When triclinic Rb$_{3}$Mn$_{5}$O$_{12}$ (rubidium manganese oxide) in P$\bar{1}$ is calculated with DFT (r2SCAN), the volume is 14 Å³ per atom.

When hexagonal AuScO$_{2}$ (gold scandium oxide) in P6$_{3}$/mmc is calculated with r2SCAN+rVV10, the volume is 14 Å³ per atom.

When monoclinic Br$_{2}$OV in C2/c is calculated with r2SCAN+U+rVV10, the volume is 24 Å³ per atom.

We ran DFT (r2SCAN) on cubic Cs$_{2}$NaAlF$_{6}$ (cesium sodium aluminum fluoride) in Fm$\bar{3}$m and found that its volume is 16 Å³ per atom. Experimentally, Cs2NaAlF6 (R-3m) has a volume of 16.42 Å³/atom (diffraction).

When orthorhombic SrHf$_{2}$Se$_{4}$ (strontium hafnium selenide) in Cmcm is calculated with r2SCAN+rVV10, the volume is 24 Å³ per atom.

We ran r2SCAN+D4 on monoclinic Y$_{3}$BiS$_{6}$ (yttrium bismuth sulfide) in Pm and found that its volume is 27 Å³ per atom.

When CsRbH2 in R-3m is calculated with r2SCAN+rVV10, the volume is 29 Å³ per atom.

When monoclinic La$_{2}$Ti$_{4}$O$_{11}$ (lanthanum titanium oxide) in C2/m is calculated with DFT (r2SCAN), the volume is 12 Å³ per atom.

We ran r2SCAN+U+rVV10 on trirutile F$_{6}$LiV$_{2}$ and found that its volume is 11 Å³ per atom.

When trigonal NiMn$_{2}$F$_{6}$ (nickel manganese fluoride) in P$\bar{3}$1m is calculated with DFT-PBE, the volume is 12 Å³ per atom.

When tetragonal Ho-Tl compound Ho$_{5}$Tl$_{3}$ in I4/mcm is calculated with DFT (r2SCAN), the volume is 28 Å³ per atom.

When cubic Cs$_{2}$F$_{6}$HeSi in Fm$\bar{3}$m is calculated with r2SCAN0, the volume is 18 Å³ per atom.

We ran r2SCAN+U on monoclinic La$_{2}$CoTcO$_{6}$ (lanthanum cobalt technetium oxide) in P2$_{1}$/c and found that its volume is 13 Å³ per atom.

We ran DFT (r2SCAN) on LaOF in P4/nmm and found that its volume is 14 Å³ per atom. In experiments on it, the volume is 16.32 Å³/atom (diffraction).

When La2CeNiO6 in P4/mmm is calculated with DFT-PBE, the volume is 14 Å³ per atom.

When CsRbSe in I4/m is calculated with r2SCAN+rVV10, the volume is 44 Å³ per atom.

We ran r2SCAN+U on triclinic V$_{3}$O$_{7}$ (vanadium oxide) in P$\bar{1}$ and found that its volume is 12 Å³ per atom.

We ran DFT (r2SCAN) on hexagonal BNb$_{6}$Si$_{2}$ in P$\bar{6}$2m and found that its volume is 16 Å³ per atom.

We ran r2SCAN+U on monoclinic FeZrCl$_{6}$ (iron zirconium chloride) in C2/c and found that its volume is 27 Å³ per atom. When FeZrCl6 (P-31c) is measured, the volume is 25.20 Å³/atom (diffraction).

We ran r2SCAN+U on Li2CrCl2F2 in Fdd2 and found that its volume is 16 Å³ per atom.

We ran DFT (r2SCAN) on CuMn2O4 in C2/c and found that its volume is 10 Å³ per atom. As measured, CuMn2O4 (Fd-3m) has a volume of 10.25 Å³/atom (diffraction).

We ran DFT (r2SCAN) on RbPdAuCl4 in P21/c and found that its volume is 28 Å³ per atom.

When Li4Ge7O16 in R-3m is calculated with DFT (r2SCAN), the volume is 10 Å³ per atom.

When monoclinic Li$_{5}$RhO$_{4}$ (lithium rhodium oxide) in C2/m is calculated with DFT (r2SCAN), the volume is 10 Å³ per atom.

When MnHfN2 in P4/mmm is calculated with DFT (r2SCAN), the volume is 11 Å³ per atom.

When orthorhombic W$_{2}$Mn$_{3}$B$_{5}$ (tungsten manganese boride) in Cmcm is calculated with DFT (r2SCAN), the volume is 9 Å³ per atom.

When orthorhombic MoCrP (molybdenum chromium phosphide) in Pnma is calculated with DFT (r2SCAN), the volume is 13 Å³ per atom.

When Th2Co9Ni8 in R-3m is calculated with DFT (r2SCAN), the volume is 13 Å³ per atom.

We ran DFT (r2SCAN) on tetragonal Na$_{2}$CaSnS$_{4}$ (sodium calcium tin sulfide) in I$\bar{4}$2m and found that its volume is 22 Å³ per atom.

We ran DFT-PBE on FeS3 in Pnnm and found that its volume is 16 Å³ per atom.

We ran DFT-PBE on orthorhombic K$_{3}$TaTe$_{4}$ (potassium tantalum telluride) in Cmc2$_{1}$ and found that its volume is 41 Å³ per atom.

We ran hybrid DFT (HSE06) on tetragonal BeLiO$_{4}$P in I$\bar{4}$ and found that its volume is 10 Å³ per atom.